First-principles data

We ran DFT (r2SCAN) on the Sr-Pd-Pt-Ga compound Sr₂PdPtGa₄ (space group Amm2, No. 38) and found that its density of states at the Fermi energy is 0.44 per eV per atom.
We ran r2SCAN+U+rVV10 shifted to the HSE06 gap on Rb₂MoI₅Br (space group Fmm2, No. 42) and found that its calculated blueshift of the absorption onset from the bandgap is 0.00 eV, its energy at which direct absorption first reaches 10 per micrometre is 0.44 eV, its linear absorption coefficient (direct transitions, 589 nm) is 2.3 per μm and its limiting efficiency of a 0.5-micrometre-thick solar cell based on the direct absorption spectrum is 0.9 %.
We ran DFT (r2SCAN) on strontium copper gallium selenide (SrCu₂GaSe₄) (space group I4̄2m, No. 121) and found that its centre of gravity of the occupied Se 4p states with respect to the Fermi energy is -2.98 eV.
We ran r2SCAN shifted to the HSE06 gap on calcium palladium oxide (CaPdO₃) (space group Pnma, No. 62) and found that its calculated blueshift of the absorption onset from the bandgap is 0.28 eV, its energy at which direct absorption first reaches 10 per micrometre is 2.07 eV, its linear absorption coefficient (direct transitions, 589 nm) is 12 per μm and its limiting efficiency of a 0.5-micrometre-thick solar cell based on the direct absorption spectrum is 22.2 %.
When rubidium sodium thallium chloride (Rb₂NaTlCl₆) (space group P2₁/c, No. 14) is calculated with r2SCAN+rVV10, the hole effective mass m_h* at 15° from the (001) normal is 5.5 m₀, the effective hole mass along a direction 15° from the a axis is 7.3 m₀ and the m_h* (∥ b) is 7.7 m₀.
We ran r2SCAN+rVV10 on half-Heusler LaPdBi and found that its calculated energy gap is 0.35 eV. Measurements on it find a band gap of 0.05 eV (polycrystal, Arrhenius slope of high-temperature resistivity).
When the Ca-Mg-Au-Al compound CaMgAuAl (space group Amm2, No. 38) is calculated with DFT (r2SCAN), the cell volume per atom is 21.9 Å³/atom.
We ran r2SCAN+U on MnO(SO₄) (space group P1̄, No. 2) and found that its ΔE_hull is 94 meV atom⁻¹ and its density ρ is 3.40 g cm⁻³.